How well do first-principles methods describe K2TcF6 (P-3m1)?

Volume. Experiment gives 14.91 Å³/atom (213 K, diffraction). Calculations give 14.32 Å³/atom with r2SCAN+rVV10, 14.65 Å³/atom with PBEsol, 14.5 Å³/atom with PET-MAD-S 1.6 (machine-learned potential) and 14.79 Å³/atom with r2SCAN.

Lattice constant c. In the lab it is 4.614 Å (single crystal, 213 K, single-crystal X-ray diffraction). Calculations give 4.555 Å with r2SCAN.

Lattice constant a. In the lab it is 5.796 Å (213 K, diffraction) and 5.807 Å (K2GeF6 type). Calculations give 5.755 Å with r2SCAN.